Simulation summary

cesium tungstate (Cs2WO4) (space group Pnma)
functional: r²SCAN+rVV10
magnetic moment per atom: 0.00 μB per atom

Cu4Ge3O8(AsO4) (space group Pmm2)
functional: DFT (r2SCAN)
volumetric mass density: 4.94 g/cm3
E_hull (compound itself excluded from the hull): 77 meV atom⁻¹
atomization energy per atom: 4.45 eV/atom

RuTaO5 (space group P2/c)
functional: DFT (r2SCAN)
rigidity modulus: 87 GPa
Young modulus: 219 GPa

Ce2ZrO6 (space group Ccce), (311) surface
functional: DFT (r2SCAN)
surface energy σ: 0.93 J/m2

PdTi7Ge16O48 (space group P2)
functional: hybrid DFT (HSE06)
calculated fundamental gap including spin–orbit effects: 3.54 eV
volumetric mass density: 4.27 g/cm3
E_hull (compound itself excluded from the hull): 44 meV atom⁻¹

ScMgBi2 (space group P-3m1)
functional: r²SCAN+rVV10
K0: 52 GPa

ZrSi2 (space group Cmcm)
functional: DFT (r2SCAN)
mean atomic volume: 16.7 Å^3/atom
expt.: volume 16.79 Å³/atom (diffraction)

CsSc9Te12 (space group P-31m)
functional: r²SCAN+rVV10
volumetric mass density: 4.74 g/cm3
E_hull (compound itself excluded from the hull): 41 meV atom⁻¹
atomization energy per atom: 4.54 eV/atom
total DOS at the Fermi energy: 0.42 per eV per atom

MgZnBe2Se3S (space group Pm)
functional: r²SCAN+rVV10
rigidity modulus: 34 GPa
Young modulus: 87 GPa

4H-gallium arsenide (space group P6_3mc)
functional: DFT (r2SCAN)
formation energy: -0.45 eV/atom
expt.: GaAs (F-43m): formation enthalpy -17 kcal/mol (298 K)

Al2Te2Se (space group Pm)
functional: r²SCAN+rVV10
mean atomic volume: 29.7 Å^3/atom

K2BiPaO6 (space group Fm-3m)
functional: DFT (PBEsol)
magnetic moment per atom: 0.00 μB per atom